Computed values

At the LDA level, CoNiGe2(0 1 0) (space group Pmn21, No. 31) (21.3-Å-thick slab) shows a work function of 4.66 eV.

At the r2SCAN level, Cs2CdHgBr6 (space group P-3m1, No. 164) (remark: doubtful: it includes the strain energy of another functional's geometry) shows a ΔH_mix relative to CsCdBr3 (P63/mmc) and CsHgBr3 (P63/mmc) of -0.069 meV per atom.

According to PBE, Ca2GaSn (space group Amm2, No. 38) (remark: doubtful: it includes the strain energy of another functional's geometry) has an enthalpy of formation of -0.58 eV atom⁻¹.

According to PBEsol, YAgSi(10-10) (space group P-62m, No. 189) (18.0-Å-thick slab) has an electronic density of states near the Fermi level (within about 0.2 eV) of 0.243 states/eV per atom.

At the LDA level, a (11-20) slab of lithium zinc antimonide (LiZnSb) (space group P63mc, No. 186) (6.5-Å-thick slab) shows an ionization energy of 4.63 eV.

At the PBEsol level, a (0 0 1) slab of titania(B) (6.3-Å-thick slab) shows a theoretical band gap Eg of 2.55 eV. When TiO2 (TiO2 (B), C2/m) is measured, the band gap is 3.0 eV (n-type).

At the r2SCAN level, Zn at the Si position in Co3NiSi8 (space group Pm-3m, No. 221) (1 of 16 replaced) shows an electronic density of states near the Fermi level (within about 0.4 eV) of 0.334 states/eV per atom.

At the PBEsol level, Ru2Fe4CoNi5 (space group I4mm) shows a magnetic moment per atom of 1.22 μ_B/atom.

According to MACE-MPA-0+D3(BJ) (machine-learned potential), a neutral S vacancy in GaAlS3 (space group R3c) (40-atom cell, from the pure elements) has a formation energy E_f of 2.60 eV.

According to PBE+U, LiCo2GaO4(0 1 0) (space group C2/m, No. 12) (5.7-Å-thick slab) has an electronic density of states near the Fermi level (within about 0.2 eV) of 0.501 states/eV per atom.

According to PBE, Zn2SeO (space group Cmmm, No. 65) has an enthalpy of formation of -0.96 eV atom⁻¹.

At the PBEsol level, rutile-type silicon dioxide shows a static relative permittivity of 10.6. In experiments on SiO2 (amorphous, quartz glass), the static permittivity is 3.8.

At the PBE level, AuCu3Sn4(10-10) (space group P-3m1, No. 164) (3.6-Å-thick slab) (remark: doubtful: it includes the strain energy of another functional's geometry) shows an E_surf of 0.57 J m-2.

At the RPBE+D3 level, CdSiCS(11-20) (space group P3m1, No. 156) (10.0-Å-thick slab) shows an E_vac − E_CBM of 3.75 eV.

According to PET-MAD-S 1.6 (machine-learned potential), CuSi2P3(11-20) (space group P3m1, No. 156) (7.5-Å-thick slab) has an E_surf of 0.62 J m-2.

According to HSE06@PBE, a free-standing 2D crystal of 4H-tin(IV) sulfide (space group P63mc, No. 186) (3 layers thick) has an ionization energy of 7.21 eV. Measurements on SnS2 (P-3m1) find an ionisation energy of 6.44 eV (single crystal, 300 K, slight surface contamination, possible band bending, XPS).

According to LDA, face-centered cubic ruthenium metal(0 0 1) (3.7-Å-thick slab) (remark: doubtful) has an electronic density of states near the Fermi level (within about 0.2 eV) of 1.850 states/eV per atom.

At the PBEsol level, Au6AsPS6 (space group R3, No. 146) shows a volume of 20.5 A^3/atom.

According to LDA, a sheet of CdI2-type MgI2 (space group P-3m1) (2 layers) has a cleaving energy of 0.18 J m-2.

According to LDA, hexagonal La2O3 (space group P-3m1) (under +1% of biaxial strain in the (0001) plane) has a theoretical widest DOS gap near the Fermi level EF of 3.609 eV and a theoretical energy gap between occupied and unoccupied states of 3.609 eV. Experiment gives unstrained La2O3 (P-3m1) a band gap of 5.4 eV (single crystal, optical absorption edge).

At the PBEsol level, a (1 0 0) slab of calcium pernitride (CaN2) (space group I4/mmm, No. 139) (8.9-Å-thick slab) shows a work function of 2.56 eV.

According to LAK, a neutral Mg vacancy in spinel magnesium thioaluminate (28-atom simulation cell) has a net μ_spin per cell of 2 μ_B and a maximum local spin moment of 0.307 μ_B.

At the r2SCAN level, LaNi2Pt3 (space group Cmmm) (remark: doubtful: it includes the strain energy of another functional's geometry) shows an enthalpy of formation of -0.67 eV atom⁻¹.

At the LDA level, AgCrSeTe(11-20) (space group R3m, No. 160) (5.6-Å-thick slab) shows an E_surf of 0.61 J m-2.

At the r2SCAN level, AgCoNiAl3 (space group P3m1) (remark: doubtful: it includes the strain energy of another functional's geometry) shows an enthalpy of formation of -0.31 eV atom⁻¹.

According to PBEsol, Cd3F2Br4(1 0 0) (space group I4/mmm, No. 139) (15.8-Å-thick slab) has an ionization energy of 7.05 eV.

At the rev-vdW-DF2 level, CsLiAu2S2 (space group C2/m) shows an orientationally averaged effective hole mass (harmonic average) of 1.058 m0.

At the PBEsol level, CuTiO2(11-20) (space group R-3m, No. 166) (4.4-Å-thick slab) shows an E_surf of 1.18 J m-2.

According to PBEsol, L10 IrV(1 1 0) (5.8-Å-thick slab) has a ⟨dNN⟩ of 2.586 Å, a film thickness t from the outermost nuclear positions of 3.722 Å and a shortest interatomic contact of 2.570 Å.

At the LDA level, a free-standing 2D crystal of GeBiScTe4 (remark: doubtful) shows an E_vac − E_CBM of 4.99 eV.

According to LDA, the (11-20) surface of In2Ga3As4Sb (space group R3m) (6.3 Å film) (remark: doubtful: it includes the strain energy of another functional's geometry) has an E_surf of 0.68 J m-2.

According to PBEsol, HfTa2Nb2C5(0 1 0) (space group Imm2, No. 44) (9.0-Å-thick slab) has an E_surf of 1.75 J m-2.